First-principles data

Formula, Space group, System, Functional, Cell volume per atom [Å3/atom], measured
rhombohedral MgZn₅O₆, "R3, rhombohedral", at 6 GPa, PBE, 11.8, -
β-tellurium trioxide, -, at 5 GPa, PET-MAD-S 1.6 (machine-learned potential), 11.1, TeO3 (R-3c) at ambient pressure: volume 11.27 Å³/atom (diffraction)
orthorhombic Ga₂Al₂SbAs₃, "Amm2, orthorhombic", +0.75% uniaxial strain along [010], GFN1-xTB (tight binding), 24.0, -
hexagonal Mn₂SeTe, "P6̄m2, hexagonal", +1% biaxial strain in the (11-20) plane, LDA, 19.6, -
Fe3Co4, R-3m, -, SevenNet-0 (machine-learned potential), 11.3, -
trigonal Ga₆N₅P, "P3m1, trigonal", +1% biaxial strain in the (0001) plane, GFN1-xTB (tight binding), 14.9, -
rhombohedral Zr₃CN, "R3c, rhombohedral", -1% biaxial strain in the (10-10) plane, PET-OMAD-S (machine-learned potential), 14.3, -
hexagonal NiIn₂SnO₆, "P6̄m2, hexagonal", -, CHGNet 0.3.0 (machine-learned potential), 13.1, -